{"compound": "TlSbS2", "space_group": "C2/c", "method": "r²SCAN+rVV10", "atomic volume [Å³/atom]": 27, "observed": "TlSbS2 (P-1): volume = 26.66 Å³/atom (diffraction)"}
{"compound": "CoMoN2", "space_group": "P63/mmc", "system": "no spin", "method": "r²SCAN", "atomic volume [Å³/atom]": 9}
{"compound": "perovskite potassium zinc trifluoride", "method": "HSE06+D3", "atomic volume [Å³/atom]": 13, "observed": "volume = 13.29 Å³/atom (diffraction)"}
{"compound": "NaTc3O9", "space_group": "P-3m1", "method": "GGA-PBEsol", "atomic volume [Å³/atom]": 12}
{"compound": "tetragonal HfSiS", "space_group": "I4/mmm, no. 139", "method": "GGA-PBEsol", "atomic volume [Å³/atom]": 16, "observed": "HfSiS (P4/nmm): volume = 16.52 Å³/atom (diffraction)"}
{"compound": "LiCu5Br6", "space_group": "P3m1", "method": "optB86b-vdW", "atomic volume [Å³/atom]": 22}
{"compound": "monoclinic Sr₂WO₅", "space_group": "C2/m, no. 12", "system": "non-spin-polarized", "method": "r²SCAN", "atomic volume [Å³/atom]": 14}
{"compound": "Bi4Te2O9Br2", "space_group": "P4mm", "method": "r²SCAN+rVV10", "atomic volume [Å³/atom]": 17}